| Crystal | Space group | System | Functional | Remark | Result | measured |
|---|---|---|---|---|---|---|
| 1T-HfSe2 | - | - | PBE | doubtful: the gap is so narrow that the bands may be inverted | CBM effective mass 0.39 m0 | - |
| Ba2TiSnO6 | Pmm2 | -1.6% uniaxial strain along [001] | r2SCAN | - | length of lattice vector a 4.083 Å; unit-cell parameter b 8.127 Å; c 4.055 Å; calculated density 6.630 g/cm3; average nearest-neighbor distance 2.139 Å; shortest Ti–neighbor distance in the first coordination shell 1.859 Å | - |
| Zr2TiC3 | Immm | - | r2SCAN | - | near-Fermi-level density of states (DOS, window half-width ≈ 0.2 eV) 0.133 states/eV per atom | - |
| cotunnite-type CaH2 | Pnma | - | PBEsol | - | low-frequency dielectric constant 11 | - |
| Zn2SeTe | P3m1 | - | PBE | - | elastic stiffness coefficient c13 27.37 GPa; elastic stiffness coefficient c33 99.01 GPa; elastic stiffness coefficient c44 19.73 GPa | - |
| Mo3Ru3P2 | Pm | - | LDA | - | E_f -0.2 eV per atom | - |
| Sr3FeN3 | P6_3/m | on the lattice of Ba3FeN3 | LDA | - | net magnetic moment μ 0.0 Bohr magnetons per atom | - |
| CrOBr | - | freestanding sheet, +1.5% biaxial strain in its plane | optB86b-vdW | - | net magnetic moment μ 1.0 Bohr magnetons per atom | - |
| 4H-Ge | - | - | PBE | - | mean atomic volume 24 Å^3/atom | Ge (Fd-3m): volume = 22.63 Å³/atom (298 K, diffraction) |
| InGaPSb | P3m1 | - | PBE+D3(BJ) | without LO-TO splitting | ω_max(Γ) 330 cm-1 | - |
| Cs4TlNbBr12 | R-3m | - | PBE | - | mean atomic volume 41 Å^3/atom | - |
| LaYAl2O6 | P4/mmm | - | PBEsol | - | mean atomic volume 10 Å^3/atom | - |
| IrWO5 | Amm2 | - | LDA | - | near-Fermi-level density of states (DOS, window half-width ≈ 0.2 eV) 0.233 states/eV per atom | - |
| Mg2Cd2ZnHgTe6 | C2 | - | r2SCAN | - | CBM effective mass 0.12 m0 | - |
| Ga2AlP3 | Cc | +1.5% uniaxial strain along [001] | SevenNet-0 (machine-learned potential) | - | total energy per atom referenced to zero strain 1.215 meV/atom; tension-positive uniaxial stress 1.266 GPa | - |
| KTiHf2O6 | Amm2 | - | PBEsol | - | net magnetic moment μ 0.1 Bohr magnetons per atom | - |
| cubic Rb2SnBr6 | - | at 1 GPa | PBEsol | - | n_e − n_o 0.000 | - |
| Ag5Ti2F13 | C2/m | +1% biaxial strain in the (001) plane | PET-MAD-S 1.6 (machine-learned potential) | - | total energy per atom referenced to zero strain 0.655 meV/atom; mean biaxial stress (tension positive) 0.775 GPa | - |
| CsTlCl3 | Fm-3m | -1% uniaxial strain along [111] | PBE | doubtful | CBM effective mass 0.32 m0 | - |
| Sr2RuSnO6 | I4/m | at 5 GPa | r2SCAN | - | net magnetic moment μ 0.2 Bohr magnetons per atom | - |
| Cd6S5Se | Cm | +3% biaxial strain in the (001) plane, other dimensions held | Stillinger-Weber (force field) | - | total energy per atom referenced to zero strain 19.52 meV/atom; mean biaxial stress (tension positive) 3.922 GPa | - |
| Zn4SeSTe2 | P2/m | - | PBEsol | - | G_VRH 32.66 GPa; polycrystalline Young's modulus (Hill) 85.55 GPa; Hill-averaged Poisson ratio 0.310; longitudinal sound speed in the polycrystalline material 4.241 km/s; polycrystalline transverse sound velocity 2.227 km/s; θ_D from elastic constants 274.1 K | - |
| CoTiAl2 | P4/mmm | - | PET-OMat-S (machine-learned potential) | - | G_VRH 82.23 GPa; polycrystalline Young's modulus (Hill) 203.9 GPa; elastic stiffness coefficient c11 213.2 GPa; elastic stiffness coefficient c12 68.95 GPa; elastic stiffness coefficient c13 104.9 GPa; elastic stiffness coefficient c33 193.9 GPa | - |
| TiO2 | P6222 | -3% biaxial strain in the (11-20) plane | PBEsol | - | mean atomic volume 19 Å^3/atom | unstrained TiO2 (P42/mnm): volume = 10.41 Å³/atom (diffraction) |